First-principles data

formula; symmetry; case; theory; remark; volume [Å³ per atom]; lab value
CaCO3; R32, No. 155; -; vdW-DF-cx; -; 12.5; CaCO3 (R-3c): volume 12.26 Å³/atom (diffraction)
MgZn3Hg2Te6; C2; +1.6% biaxial strain in the (001) plane; PET-OMAD-S (machine-learned potential); -; 31.3; -
La4ScSbSe2; P2/m, No. 10; -; HISS; -; 31.3; -
Y5O7; C2/m, No. 12; under uniaxial strain of +4.5% in the [010] direction; PET-OMat-S (machine-learned potential); -; 14.1; -
Lu2Cu2SrPbS6; Amm2; +1.5% uniaxial strain along [100]; HSE06; -; 21.4; -
Ag3NO4; P-43m, No. 215; -; r²SCAN; -; 13.0; -
Pd4Cu5; I4/mmm; -; SG4; -; 12.9; -
δ-AuSn; -; ε_biax = +2% in the (0001) plane; AM05; -; 23.5; unstrained AuSn (P63/mmc): volume 22.35 Å³/atom (diffraction)
AgHgInTe3; Cm, No. 8; -; LDA; -; 32.2; -
PtPd5As; P4/mmm, No. 123; ε_biax = +0.75% in the (001) plane; MACE-MPA-0 (machine-learned potential); -; 16.2; -
C4H5N3O5; P-1, No. 2; -; PET-OMAD-S+D3(BJ) (machine-learned potential); -; 9.3; volume 9.84 Å³/atom (170 K, diffraction)
Nb3MoN4; P-6m2, No. 187; ε_biax = +1.5% in the (0001) plane; rSCAN; -; 10.7; -
VRu2TiN4; P3m1; -; r²SCAN; -; 9.7; -
In3Ga4P6As; R3m, No. 160; ε_biax = +2% in the (0001) plane; PBEsol; -; 23.4; -
VPb2; P6222, No. 180; -; r2SCAN+rVV10; not the ground state; 24.4; -
Hg2Zn4S3Se3; P3m1, No. 156; -; MACE-MPA-0+D3(BJ) (machine-learned potential); -; 23.2; -